DFT results

compound, space group, case, theory, remark, result, experiment
BaAlAsPO8, "P3m1, no. 156", -, HSE06, -, computed band-gap energy 0.00 eV, -
MgSc3Ni2, "P4/mmm, no. 123", -, PBEsol, -, formation energy per atom -0.35 eV/atom, -
urea (CH4N2O), "P-421m, no. 113", -, HSE06+D3, -, computed band-gap energy 6.69 eV, optical gap = 6.18 eV (optical data)
HfCo4Zn2Ge, P4/mmm, -, MACE-MPA-0 (machine-learned potential), -, polycrystalline shear modulus in the Voigt-Reuss-Hill approximation 67.37 GPa; E_VRH 180.4 GPa; C11 287.0 GPa; C12 97.12 GPa; C13 171.7 GPa; C33 229.4 GPa, -
Ca2ScNbO6, "Fm-3m, no. 225", -, SCAN+rVV10, -, formation energy per atom -3.40 eV/atom, -
SnPt2S2Se4, "P3m1, no. 156", -, rev-vdW-DF2, -, formation energy per atom -0.40 eV/atom, -
Ni7PdAl4, "Pm, no. 6", -, r2SCAN, -, density of states within about 0.4 eV of the Fermi energy 0.574 states/eV per atom, -
GaAlBAs2P, "P1, no. 1", "P1 chemical order, 50% hetero-pairs", HSE06, -, computed band-gap energy 1.30 eV, -
CsRb2IrO4, I-4m2, -, SevenNet-0 (machine-learned potential), -, minimum optical phonon frequency ω_min at the Γ point (imaginary modes negative) -70.27 cm⁻¹, -
AmCl3, P63/m, -, PBEsol, -, compression modulus 38 GPa, -
C20H14F4O4, "P-1, no. 2", at 1 GPa, LDA, -, computed lowest direct bandgap 2.304 eV, -
Pt2RuNiSi4, "Pm, no. 6", -, MACE-MPA-0 (machine-learned potential), -, "polycrystalline shear modulus in the Voigt-Reuss-Hill approximation 80.26 GPa; E_VRH 211.0 GPa; ν_H 0.314; speed of sound (longitudinal, polycrystalline) 5.531 km s⁻¹; transverse acoustic velocity v_T in polycrystalline form 2.878 km s⁻¹; Debye temperature from elastic constants 396.1 K", -
NbCu7, "Fm-3m, no. 225", "under biaxial strain of +1.6% in the (001) plane, other dimensions fixed", PBEsol, -, spin polarization near the Fermi level 29.92 %, -
Y4Ir7Ge6, "Im-3m, no. 229", -, vdW-DF3-opt1, -, volume per atom 17.0 A^3/atom, -
Hf4TiPt3, "Cmmm, no. 65", -, LDA, doubtful: it includes the strain energy of another functional's geometry, formation energy per atom -0.75 eV/atom, -
CrV2MoN4, P-3m1, +1% biaxial strain in the (0001) plane, SCAN+rVV10, -, computed band-gap energy 0.00 eV, -
VFeIr2, "Pmmm, no. 47", -, TM, -, net spin moment 0.61 μB/atom, -
Pt6Co5Si, "Cmmm, no. 65", -, PET-OMat-S (machine-learned potential), -, minimum optical phonon frequency ω_min at the Γ point (imaginary modes negative) 56.68 cm⁻¹, -
Te2SeSO8, "Cm, no. 8", -1.6% axial strain in the [100] direction, PBEsol, -, computed lowest direct bandgap 2.903 eV, -
ZrV2Se4Te2, P3m1, -, rev-vdW-DF2, -, density of states within about 0.2 eV of the Fermi energy 0.623 states/eV per atom; spin polarization near the Fermi level 54.15 %; maximum local spin moment 1.272 μB, -
chalcostibite CuSbS2, -, at 1.5 GPa, PBEsol, -, computed band-gap energy 0.59 eV, CuSbS2 (Pnma) at ambient pressure: band gap = 1.5 eV (approximate)
ordered Hg0.5Zn0.5O, "R-3m, no. 166", "under biaxial strain of -2.4% in the (10-10) plane, other dimensions fixed", SevenNet-0 (machine-learned potential), -, strain energy E_s 17.54 meV per atom; ⟨σ_∥⟩ (tension positive) -8.786 GPa, -
Pb3Se4, C2/m, -, PBEsol, -, formation energy per atom -0.30 eV/atom, -
Hf3Nb3Ir2, "Pmm2, no. 25", -, r²SCAN+D3(BJ)-ATM+SOC, -, formation energy per atom -0.51 eV/atom, -